| Formula | Space group | Case | Functional | Calculated band gap [eV] | experimental value |
|---|---|---|---|---|---|
| AuAlSSe | Cc | on the lattice of AgAlSSe | DFT-PBE | 1.61 | - |
| TaAlB4 | Pmmm | - | revPBE | 0.00 | - |
| NaCoZr2Cl11 | C2/m | - | SCAN | 2.11 | - |
| MgCd2SnO4 | Amm2 | - | HSE06@PBE | 1.46 | - |
| Li6CoSb2 | P-62m | - | DFT-PBEsol | 0.00 | - |
| BAl3As4 | Amm2 | under biaxial strain of +1.5% in the (100) plane | DFT-PBE | 0.30 | - |
| CaMgAsI | Pmm2 | - | GW (G₀W₀@PBE) | 2.02 | - |
| cubic perovskite KSnI3 | Pm-3m | - | GW (G₀W₀@PBE) | 0.84 | - |
| MoTiSi2 | P-6m2 | - | SCAN | 0.00 | - |
| ZB InP | - | under biaxial strain of -1.2% in the (110) plane | DFT-PBE | 0.51 | unstrained InP (sphalerite, F-43m): band gap = 1.35 eV (at Γ) |
| VW2CN2 | Cm | +1.5% biaxial strain in the (010) plane | DFT-PBEsol | 0.00 | - |
| cubic SrTiO3 | - | - | DFT-HSE06 | 3.18 | band gap = 3.2 eV (powder, photoelectrochemical photocurrent spectrum) |
| TiZn2 | P63/mmc | - | LAK | 0.00 | - |
| SrAl2ZrO6 | R32 | at 6 GPa | DFT-HSE06 | 5.08 | - |
| zinc blende SnC | - | - | r2SCANh | 1.58 | - |
| K2S3 | Cmc21 | - | DFT-HSE06 | 2.33 | - |